Calculated properties

| crystal | space group | system | experimental value | method | remark | result |
|---|---|---|---|---|---|---|
| WMoO6 | P4/mmm | at 8 GPa | - | AM05+U | - | calculated Eg^dir 0.393 eV |
| monoclinic AgO | - | under biaxial strain of +1.6% in the (001) plane, other dimensions fixed | - | HSE06@PBE | doubtful: the step to a band edge, which was taken from another method's bands, may not hold here | calculated Eg^dir 0.690 eV |
| YScInN₃ | P3m1 | +1.5% (0001) biaxial strain | - | PBE | - | lowest zone-center optical phonon frequency (negative if imaginary) 94.84 cm^-1; ⟨ε∞⟩ 9.468 |
| CdZn₂S₂Se | P3m1 | +2.4% (0001) biaxial strain | - | PBEsol | - | lattice strain perpendicular to the (0001) planes -1.635 % |
| zinc-blende AlN | - | under biaxial strain of +1.6% in the (110) plane, other dimensions fixed | - | MEAM (force field) | - | strain-induced change in total energy 8.479 meV/atom; average in-plane stress (σxx + σyy)/2 (tensile > 0) 7.867 GPa |
| AuCuSn₂ | P-6m2 | -0.8% (0001) biaxial strain | - | PBE | - | volume 21.3 Å³ per atom |
| TiO2 | P6222 | at 6 GPa | TiO2 (anatase, I41/amd) at ambient pressure: band gap = 3.2 eV | HSEsol | - | calculated band gap Eg 5.15 eV |
| Li₈TiO₆ | R-3 | - | - | PBEsol | - | calculated band gap Eg 3.41 eV |
| Sr₂AlNbO₆ | P4/mmm | - | - | MACE-MPA-0 (machine-learned potential) | - | modulus of rigidity (Hill average) 97.30 GPa; Young's modulus E in the Hill approximation 242.3 GPa; ν (Hill average) 0.245; polycrystalline longitudinal elastic wave velocity vl 7.453 km s⁻¹; polycrystalline shear wave velocity 4.332 km s⁻¹; θD from elastic constants 616.1 K |
| In₃GaS₆ | R3 | - | - | HSE06@PBE | - | calculated band gap Eg 1.03 eV |
| FeMnCdPb | P4mm | P = 4.5 GPa | - | PBEsol | - | unit-cell parameter a 3.346 Å; c 5.912 Å; mass density 10.80 g/cc; nearest-neighbor distance averaged over all atoms 2.769 Å; smallest first-neighbour distance of lead 2.782 Å; longest Pb–neighbour distance in the first coordination sphere 3.346 Å |
| Y₃Al₅N₈ | Cmm2 | - | - | PBE | - | calculated Eg^dir 1.320 eV |
| Pt₃Cu | Pmmm | -1.2% [001] uniaxial strain | - | PBE | - | volume 14.7 Å³ per atom |
| fcc Ta | - | - | Ta (P-421m): volume = 18.41 Å³/atom (diffraction) | PBE | - | volume 18.8 Å³ per atom |
| CoCu₅ | P4/mmm | - | - | PBE | - | heat of formation 0.06 eV per atom |
| BaCaPd₄As₄ | I4/mmm | - | - | vdW-DF-C09 | - | electronic density of states near the Fermi level (within about 0.2 eV) 0.352 states/eV per atom |